DFT results

Within PBEsol, V₆CrGe (space group Pm3̄) (-1.2% strain applied along the [001] axis) is found to have a density of states N(E) averaged over approximately E_F ± 0.2 eV of 0.834 states/eV per atom, a strain energy of 1.767 meV atom⁻¹ and a σ (uniaxial, tension positive) of -3.484 GPa. Cr₂Br₇Cl (space group Cm) was studied in HSE06, where its magnetic moment equals 0.40 μ_B/atom. Cd₄S₂SeTe (space group C2) was studied in B3LYP, where its computed band gap equals 1.81 eV. Within HSE06@PBE, ZnGaAlS₄ (space group I4̄) (P = 2 GPa) is found to have a computed smallest valence-to-conduction band gap at the same k-point of 4.147 eV. trilithium arsenate (space group P4̄3n) (biaxially strained by +3% in the (001) plane) was studied in HSE06, where its average volume per atom equals 10.7 Å³ per atom. Within SevenNet-l3i5 (machine-learned potential), Ir₂Pd₂SbAs (space group P4mm) is found to have an elastic constant C11 of 190.8 GPa, an elastic constant C12 of 123.7 GPa, an elastic constant C13 of 124.9 GPa, an elastic constant C33 of 241.9 GPa and an elastic constant C44 of -21.51 GPa. MnAu5 (space group C2/m) was studied in PBEsol+DMFT, where its largest long-lived d-shell local moment in the paramagnetic state equals 3.970 Bohr magnetons and its maximum equal-time d-shell moment equals 4.044 Bohr magnetons. Au7Co (space group Fm-3m) was studied in HSE06 (remark: not the ground state), where its magnetic moment equals 0.26 μ_B/atom. MgNi₂ (space group Fd3̄m) was studied in LDA, where its formation enthalpy equals -0.22 eV atom⁻¹. Measurements on MgNi2 (P63/mmc) find a formation enthalpy of -55.26 kJ/mol, or -0.1909 eV/atom (calorimetry). Within LDA, Ti₂Rh (space group I4/mmm) (+1.5% strain applied along the [001] axis) is found to have a computed band gap of 0.00 eV. When unstrained Ti2Rh (phase not stated) is measured, the band gap is 0 eV (a metal, no gap). beta-RbCrCl₃ was studied in mBJ, where its largest atomic spin magnetic moment equals 3.725 Bohr magnetons. FeCo2InN (space group P4/mmm) was studied in PET-OMat-S (machine-learned potential), where its bulk modulus equals 143 GPa. Pb₇Si (space group P4̄m2) was studied in LDA, where its computed band gap equals 0.00 eV. Rb₂KAg₃Sb₂ (space group R3̄m) (biaxially strained by +2% in the (101̄0) plane) was studied in GW (G0W0@r2SCAN), where its computed band gap equals 1.99 eV. Within PBEsol, Ti7C2N5 (space group C2/m) (at 8 GPa) is found to have a density of states N(E) averaged over approximately E_F ± 0.4 eV of 0.353 states/eV per atom. Within rSCAN, L12 TiAl3 (space group Pm-3m) (-1.5% biaxial strain in the (001) plane) is found to have an average volume per atom of 15.2 Å³ per atom. Na6SnS4 (space group P63mc) was studied in r²SCAN, where its formation enthalpy equals -1.03 eV atom⁻¹. C₁₄H₂₄Si₂ (space group C2/m) was studied in PET-MAD-S 1.6+D3(BJ) (machine-learned potential), where its formation enthalpy equals -0.11 eV atom⁻¹. RbAuF₆ (space group R3̄) was studied in SevenNet-0 (machine-learned potential), where its elastic constant C44 equals 3.94 GPa, its ν_H equals 0.300, its speed of sound (longitudinal, polycrystalline) equals 2.034 km/s, its transverse acoustic velocity v_T in polycrystalline form equals 1.087 km/s and its Debye temperature (elastic) equals 138.5 K. L12 Cu3Au (space group Pm-3m) was studied in r2SCAN-L (remark: doubtful), where its Fermi-surface average of v_F equals 8.516 10⁵ m/s. Within HSE06, FeC₆Ge₂N₆ (space group P3̄) (P = 1 GPa) (remark: doubtful: the cells may differ in a second way, such as a distortion that only some of them made, so their differences needn't come from the stated change) is found to have a computed band gap of 4.93 eV. NbPtS₂Se₂ (space group Pm) (P = 4 GPa) was studied in r2SCAN+D3(BJ), where its (V − V_0)/V_0 equals -8.556 %. CoPt3Fe12 (space group P4/mmm) was studied in PBEsol, where its spin polarization P close to the Fermi level equals -40.37 % and its largest atomic spin magnetic moment equals 2.802 Bohr magnetons. SrLaBiZrO₆ (space group R3) was studied in vdW-DF2, where its computed band gap equals 3.29 eV. Within HSE06, Ti₂RuC (space group P6₃/mmc) is found to have a bulk modulus of 228 GPa. SnPtO₄ (space group Cmmm) (biaxially strained by -0.75% in the (100) plane) was studied in rev-vdW-DF2, where its strain energy equals 2.505 meV atom⁻¹ and its average in-plane stress (tensile positive) equals -4.186 GPa. Within PBEsol, Ba₄AgAu₂Bi (space group R3m) (25% unlike-species pairs, R3m ordering) is found to have a density of states N(E) averaged over approximately E_F ± 0.4 eV of 0.566 states/eV per atom and a relative energy E_rel (reference: R3̄m ordering) of -2.978 meV atom⁻¹. Within G0W0+BSE, Ca₂HfGeO₆ (space group I4/m) is found to have an electron–hole binding energy of the lowest direct excitonic state of 0.525 eV, a reflectivity at 589 nm of 10.66 % and a refractive index at 589 nm of 1.970. LiGaGeO₄ (space group I4̄) was studied in HSE06+BSE, where its refractive index n at 589 nm with electron-hole interaction equals 1.862. Within BEEF-vdW, Sc5Mn4Pd (space group P4/mmm) is found to have a density of states N(E) averaged over approximately E_F ± 0.2 eV of 1.543 states/eV per atom, a spin polarization P close to the Fermi level of -55.56 % and a largest atomic spin magnetic moment of 3.370 Bohr magnetons. Within HSE06+BSE, C₇H₆BrN₃O₄S₂ (space group P1) is found to have an electron–hole binding energy of the lowest direct excitonic state of 1.450 eV, an excitation energy of the lowest-lying bright excitonic state of 3.232 eV and a refractive index n at 589 nm with electron-hole interaction of 1.984. Within LDA, Ba₂Au₆In (space group Fm3̄m) (remark: doubtful: it includes the strain energy of another functional's geometry) is found to have a formation enthalpy of -0.48 eV atom⁻¹.